First-principles data

compound  symmetry  system  functional  remark  result  observed
IrCuCs2Cl6  Fm-3m, cubic  -  MACE-MPA-0 (machine-learned potential)  -  heat of formation -1.14 eV atom⁻¹  -
C2N4O4S3  C2/c  -1% biaxial strain in the (001) plane  DD-r²SCANH  -  calculated energy gap 4.02 eV  -
TlCuPtSc  F-43m, cubic  -  LDA  -  density of states within about 0.2 eV of the Fermi energy 0.503 states/eV per atom; mean carrier speed at the Fermi energy 5.738 10⁵ m/s  -
In4As3  R-3m, rhombohedral  at 4 GPa  r²SCAN  -  cell length a 3.937 Å; lattice parameter c 35.85 Å; density ρ 7.083 g cm⁻³; ⟨d_NN⟩ 2.777 Å; mean first-shell distance at the In site 2.788 Å  -
Hf3Pb4O10  I4/mmm, tetragonal  -  r²SCAN  -  density ρ 10.23 g cm⁻³; ⟨d_NN⟩ 2.197 Å; cell length a 4.114 Å; lattice parameter c 29.24 Å; mean first-shell distance at the Pb site 2.866 Å  -
fct PtFe  -  +4.5% shear strain between [110] and [001]  MEAM (force field)  -  E_strained − E_unstrained 9.037 meV atom⁻¹; shearing stress 4.841 GPa  -
Mg2Au2Ga  Immm  +1% biaxial strain in the (010) plane  r²SCAN  -  first-shell Mg bond distance (max.) 3.631 Å; lattice strain perpendicular to the (010) planes -0.916 %  -
CO  Fm-3m, cubic  -  optPBE-vdW  -  Debye temperature derived from elastic moduli 1035 K  CO (α, Pa-3): Debye temperature = 103.3 K (calorimetric, low-temperature limit)
AlCuPt  Imma, orthorhombic  -  r²SCAN+rVV10  -  density of states within about 0.2 eV of the Fermi energy 0.366 states/eV per atom  -
WHfCSi  R3m, rhombohedral  at 5 GPa  r²SCAN  -  (V − V_0)/V_0 -2.356 %  -
GeSbS  C2/m  -  SCAN+rVV10  -  density of states within about 0.2 eV of the Fermi energy 0.169 states/eV per atom  -
Ir2Nb  P6/mmm, hexagonal  -  HSE  doubtful  C33 472.2 GPa  -
TaS2  P42/mnm, tetragonal  -  GGA-PBEsol  -  volume 19.6 Å³/atom  TaS2 (Fmm2): volume = 35.06 Å³/atom (diffraction)
In5AlP4Sb2  Cm, monoclinic  -  r²SCAN  -  calculated smallest direct gap 0.352 eV  -
C2H12Tl2N2  P21/c, monoclinic  -  rVV10  -  heat of formation 0.13 eV atom⁻¹  -
NiHf3N  Cmcm, orthorhombic  -  r²SCAN  -  heat of formation -1.08 eV atom⁻¹  -
BiSb3As4Te4  Cm, monoclinic  -  optB88-vdW  doubtful: it includes the strain energy of another functional's geometry  heat of formation 0.03 eV atom⁻¹  -
Fe2UP2  P4/nmm, tetragonal  +1.5% biaxial strain in the (001) plane  optB86b-vdW  -  calculated energy gap 0.00 eV  -
NaCl-type USb  -  -  HSE  -  total magnetic moment per atom 1.48 μB/atom  -
Sn2Ge2Si3  R3m  -  SevenNet-l3i5 (machine-learned potential)  -  C44 21.77 GPa; Poisson's ratio (Hill) 0.318; theoretical Vickers hardness (H_v, empirical model) 3.907 GPa; longitudinal sound velocity v_l (polycrystalline) 4.703 km/s; v_t (polycrystal) 2.429 km/s; Debye temperature derived from elastic moduli 276.0 K  -
ZrHf2GeO8  Cmmm, orthorhombic  -  r²SCAN  -  heat of formation -3.29 eV atom⁻¹  -
BaNiS3  P63/mmc  -  PET-OMat-S (machine-learned potential)  -  heat of formation -0.91 eV atom⁻¹  -
B2Al4As5P  P3m1, trigonal  -  SevenNet-l3i5 (machine-learned potential)  -  volume 20.0 Å³/atom  -
Sn5RhU  P4/mmm, tetragonal  -  GGA-PBEsol  -  volume 22.7 Å³/atom  -
BaVO3  P21/m  on the lattice of SrVO3  r²SCAN  -  maximum local spin moment 0.789 Bohr magnetons  -
Bi2In2Au5Co  P3m1, trigonal  at 0.5 GPa  BEEF-vdW  doubtful  density of states within about 0.2 eV of the Fermi energy 0.499 states/eV per atom  -
Cd3Mg2S4Se  I-4m2, tetragonal  -  AM05  -  calculated energy gap 1.83 eV  -
NiCo3  R-3m, rhombohedral  -  LDA+SOC  -  total magnetic moment per atom 1.30 μB/atom  -
Pt2CoNiAl4  P4mm  -  PET-OMat-S (machine-learned potential)  -  heat of formation -0.78 eV atom⁻¹  -
HgZn2Se2Te  Cm, monoclinic  -  PET-OMat-S (machine-learned potential)  without LO-TO splitting  highest Γ-point phonon frequency 201 cm^-1  -
AlCu2AuMg4  C2/m, monoclinic  +2.25% shear strain between [100] and [010]  HSE  doubtful  E_strained − E_unstrained 1.027 meV atom⁻¹; shearing stress 0.820 GPa  -
WSe3O12  C2, monoclinic  +2% uniaxial strain along [001], other dimensions held  PET-MAD-S 1.6 (machine-learned potential)  -  E_strained − E_unstrained 3.578 meV atom⁻¹; σ (uniaxial, tension positive) 5.810 GPa  -